Computed values

Formula  Space group  Case  Theory  Remark  Result  experimental value
LaSiTe$_3$  P2$_1$/c, No. 14  -  HSE06  -  computed least direct gap 2.22 eV  -
Dy4NiAl  F-43m  (211) surface, no spin  r2SCAN  -  surface energy 1.3 J/m2  -
(401)-oriented Rb$_2$Te$_5$ surface  C2/m, No. 12  -  r2SCAN+rVV10  perhaps lowered by a distortion  surface energy 0.3 J/m2  -
(110)-oriented Al$_2$SbAs surface  P$\bar{4}$m2, No. 115  -  r2SCAN+rVV10  -  surface energy 1.0 J/m2  -
Mn13Fe2  P-1  -  r2SCAN  -  largest atomic moment 3.71 μB; magnetisation 0.00 T; size of the spin polarisation at Fermi level 0.00 %  -
(212)-oriented Fe$_{13}$Ge$_2$ surface  P$\bar{1}$, No. 2  -  PBEsol  -  surface energy 2.5 J/m2  -
(01$\bar{1}$1)-oriented delta-Ni$_2$Al$_3$ surface  P$\bar{3}$m1, No. 164  treated as non-magnetic  r2SCAN  -  work function 4.4 eV  -
chalcopyrite ZnGeP2  I-42d  -  a fit to the RPA's screening (on r2SCAN's bands)  -  inverse range of the screening 1.25 Å⁻¹  -
Bi$_{10}$Se$_3$  R$\bar{3}$m, No. 166  -  r2SCAN+rVV10  -  formation energy -0.2 eV/atom  -
NaV$_4$O$_8$  Cm, No. 8  -  derived from the RPA on the spins' coupling (on r2SCAN+U's orbitals)  too small to rank the orders  lead of the best antiparallel order over parallel spins by the RPA -1.8 meV per magnetic atom  -
Fe$_2$Pt  I4$_1$/amd, No. 141  -  r2SCAN+DMFT at 600 K with a fixed double counting, paramagnetic  -  paramagnet's gap by DMFT 0.0 eV; largest instantaneous local moment along one axis by DMFT 2.61 μB; paramagnet's largest lasting local moment along one axis by DMFT 2.20 μB  -
Cu$_2$GaAlS$_4$  I$\bar{4}$, No. 82  -  r2SCAN  -  density 3.95 g/cm³; energy above competing phases 1 meV/atom  -
hafnium pentatelluride  Cmcm, No. 63  -  vdW-DF3-opt2  -  magnetic moment 0.0 μB/atom  -
FeSiB  Pnnm, No. 58  -  r2SCAN  -  shear modulus 101 GPa; Young's modulus 248 GPa  -
FeGe2  I4/mcm  -  r2SCAN  -  volume 14 Å³/atom  -
WSi  P2$_1$3, No. 198  -  r2SCAN  -  shear modulus 143 GPa; Young's modulus 359 GPa  -
Mg$_5$O$_4$(OH)$_2$  R$\bar{3}$m, No. 166  -  the RPA on the volume (on r2SCAN's orbitals)  -  volume by the RPA 8.77 Å³ per atom  -
(103)-oriented Sr$_3$Ti$_2$O$_6$ surface  I4/mmm, No. 139  -  r2SCAN  -  work function 2.5 eV  -
Ce8Gd2O19  P-4m2  -  r2SCAN+U  -  largest atomic moment 6.81 μB; magnetisation 0.00 T; lead of parallel spins over the best other order -2 meV per magnetic atom  -
Co$_2$MnSi  Imm2, No. 44  double counting: fixed, bands: r2scan, kelvin: 600  r2SCAN+DMFT at 600 K with a fixed double counting  -  magnetic ions' share of the states at the poorer edge of the gap by DMFT, taken as 0 if there is no gap or a wide band sets it 0.00 %  -
LuThSe$_2$  R$\bar{3}$m, No. 166  -  r2SCAN  -  computed band gap 0.0 eV  -
MnNi$_6$Al  Fm$\bar{3}$m, No. 225  -  r2SCAN  -  largest atomic moment 3.48 μB; magnetisation 0.82 T; size of the spin polarisation at Fermi level 22 %; lead of parallel spins over the best other order 36 meV per magnetic atom  MnNi6Al (alloy, Pm-3m): saturation moment per atom = 0.4662 μB (vibrating sample magnetometer down to 4.2 K)
(110)-oriented quaternary Heusler MnCoNiSn surface  F$\bar{4}$3m, No. 216  -  r2SCAN  -  surface energy 1.6 J/m2  -
Mg$_3$(BO$_3$)(OH)$_2$F  P2$_1$/m, No. 11  -  r2SCAN+rVV10  -  magnetic moment 0.0 μB/atom  -
ScRhAu$_2$  P4/mmm, No. 123  -  r2SCAN  -  magnetic moment 0.0 μB/atom  -
Ti5In2Sb  I4/mcm  -  r2SCAN+rVV10  -  density 6.46 g/cm³; energy above competing phases 102 meV/atom; cohesive energy 4.36 eV/atom; states at Fermi level 0.56 per eV per atom  -
corundum-type indium sulfide  -  -  HSE06  -  volume 22 Å³/atom  volume = 21.83 Å³/atom (diffraction)
Ba4Hf3O10  I4/mmm  -  HSE06  -  computed band gap 5.2 eV  -
Sr$_3$Zr$_2$O$_7$  Cmcm, No. 63  -  HSE06  -  computed band gap 5.1 eV  -
Mn$_2$VGa  P4/mmm, No. 123  -  r2SCAN  -  shear modulus 72 GPa; Young's modulus 175 GPa  -
barium tritelluride  P$\bar{4}$2$_1$m, No. 113  -  HSE06  -  computed band gap 1.5 eV  -
(213)-oriented Y$_3$ZnIn$_2$ surface  P4/mmm, No. 123  -  PBEsol  -  work function 3.5 eV  -